First-principles data

HSE06 gives kappa-gallium oxide (No. 33) a calculated band gap of 4.3 eV. Measurements on it find a band gap of 4.9 eV (κ).
DD-RSH-CAM with spin-orbit coupling predicts that Zr3GeO8 (No. 121) has a calculated band gap of 6.7 eV.
HSE06 predicts that RhAs2 (P21/c) has a calculated band gap of 0.7 eV. In the lab, it shows an optical gap of 1.15 eV (300 K, direct).
HSE06 gives Ca3(PO4)2 (R-3m) a calculated band gap of 7.5 eV.
HSE06 predicts that thorium tellurite (No. 14) has a calculated band gap of 5.0 eV.
HSE06 predicts that alpha-calcium nitride has a calculated band gap of 2.1 eV. As measured, it has a band gap of 1.55 eV (α, anti-bixbyite).
HSE06 gives the calcium iridium fluoride CaIrF6 (No. 148) a calculated band gap of 2.1 eV.
HSE06 predicts that SrLaInO4 (Pmc21) has a calculated band gap of 4.0 eV.
HSE06 predicts that MnCr2O4 (Fd-3m) has a calculated band gap of 3.8 eV. In the lab, it shows a band gap of 2.5 eV (single crystal, 10 K, optical conductivity onset from reflectivity).
DD-r²SCANH with spin-orbit coupling gives the rubidium yttrium fluoride Rb3YF6 (No. 139) a calculated band gap of 10.9 eV.
HSE06 gives Ga27Sb26N (No. 1) a calculated band gap of 0.3 eV.
an optimally tuned hybrid with spin-orbit coupling gives the barium zinc oxide Ba3ZnO4 (No. 62) a calculated band gap of 5.0 eV.
r²SCAN+rVV10 predicts that the sodium molybdenum nitride Na3MoN3 (No. 9) has a calculated band gap of 1.9 eV.
HSE06 predicts that the silver magnesium aluminum selenide AgMg2AlSe4 (No. 121) has a calculated band gap of 2.9 eV.
HSEsol predicts that Al32GeSi15Te16 (No. 81) has a calculated band gap of 1.5 eV.
HSE06 predicts that the calcium vanadium oxide Ca2VO3 (No. 164) has a calculated band gap of 3.0 eV.